{"formula": "orthorhombic bismuth(III) sulfide", "xc": "MACE-MPA-0+D3(BJ) (machine-learned potential)", "cell volume per atom [Å³/atom]": 24.4, "experiment": "volume = 25.11 Å³/atom (diffraction)"}